According to optB88-vdW, B2 CaHg has a V/N of 26.9 Å³/atom.

According to PET-OMAD-S (machine-learned potential), B2 ZrRu (space group Pm-3m) has a V/N of 16.8 Å³/atom. Measurements on it find a volume of 17.21 Å³/atom (diffraction).

At the EAM (force field) level, columbium (under 15 GPa pressure) shows a V/N of 16.7 Å³/atom. In experiments on Nb (Im-3m) at ambient pressure, the volume is 17.98 Å³/atom (diffraction).

At the r²SCAN level, AlB2-type zirconium boride shows a V/N of 10.3 Å³/atom. Experiment gives it a volume of 10.18 Å³/atom (diffraction).